C10H7F2N3O (P-1): theory against experiment

Volume. Calculations give 9.914 Å³/atom with r2SCAN+D3(BJ), 10.17 Å³/atom with HSE06+D3, 9.914 Å³/atom with rVV10, 10.24 Å³/atom with SevenNet-0+D3(BJ) (machine-learned potential) and 9.749 Å³/atom with r2SCAN+rVV10. Experiment gives 10.66 Å³/atom (294 K, diffraction).